Task: estimate the rSCAN result for monoclinic CaGe2SiS5 (space group Cm, monoclinic) (remark: doubtful: it includes the strain energy of another functional's geometry).
Answer: E_form -0.7 eV/atom

Task: estimate the LDA result for tetragonal Tl2NiZrTe4 (space group I-42m, tetragonal) (remark: doubtful: it includes the strain energy of another functional's geometry).
Answer: E_form -0.2 eV/atom

Task: estimate the PBE result for tetragonal Sr2ZrNbO6 (space group P4/mmm, tetragonal).
Answer: E_form -3.0 eV/atom

Task: estimate the PET-MAD-S 1.6 (machine-learned potential) result for trigonal Cd2STe (space group P3m1, trigonal) (P3m1 configuration, 12% heteroatomic pairs).
Answer: E_form -0.7 eV/atom

Task: estimate the PBE result for orthorhombic NbWO5 (space group Amm2, orthorhombic) (remark: doubtful: it includes the strain energy of another functional's geometry).
Answer: E_form -2.3 eV/atom

Q: What does r2SCAN give for orthorhombic LaPdFeGe2 (space group F222, orthorhombic) (remark: doubtful: it includes the strain energy of another functional's geometry)?
A: The E_form is -0.7 eV/atom.

Task: estimate the MACE-MPA-0+D3(BJ) (machine-learned potential) result for trigonal Mg2ZnS3 (space group P-3m1, trigonal).
Answer: E_form -1.3 eV/atom

Task: estimate the SevenNet-l3i5+D3(BJ) (machine-learned potential) result for rhombohedral RbLiTaNbO6 (space group R3m, rhombohedral).
Answer: E_form -2.5 eV/atom

Q: What does PET-OMat-S (machine-learned potential) give for InBSb2 (space group P3m1)?
A: The E_form is 0.4 eV/atom.

In experiments on HfSiO4 (I41/amd), the formation enthalpy is -2050 kJ/mol, or -3.542 eV/atom (powder, 298 K, drop solution calorimetry).
Q: What does SevenNet-0+D3(BJ) (machine-learned potential) give for scheelite-type HfSiO4 (space group I41/a)?
A: The E_form is -3.3 eV/atom.

Task: estimate the PET-MAD-S 1.6 (machine-learned potential) result for rhombohedral SrAg4CTe (space group R3m, rhombohedral).
Answer: E_form 0.2 eV/atom

Task: estimate the SevenNet-0 (machine-learned potential) result for orthorhombic Ba2SrTi3O9 (space group Amm2, orthorhombic).
Answer: E_form -3.2 eV/atom